Calculated properties

Q: What does vdW-DF-cx give for CsCl-type CsBr?
A: The elastic constant C33 is 31.2 GPa, the elastic constant C44 is 9.9 GPa and the elastic constant C66 is 9.9 GPa.
In experiments on CsBr (Pm-3m), the C44 is 7.6 GPa (300 K).

Q: What does optB86b-vdW give for Ba2BiInSe5 (barium bismuth indium selenide) in Cmc2_1?
A: The theoretical direct gap E_g^dir is 1.13 eV.

Q: What does rVV10 give for ScF3 (scandium fluoride) in Pm-3m?
A: The cell volume per atom is 16.8 Å3/atom.
In experiments on it, the volume is 16.15 Å³/atom (300 K, diffraction).

Q: What does r2SCAN+D3 give for intermetallic TmAu3 in Pmmn?
A: The enthalpy of formation is -0.79 eV per atom.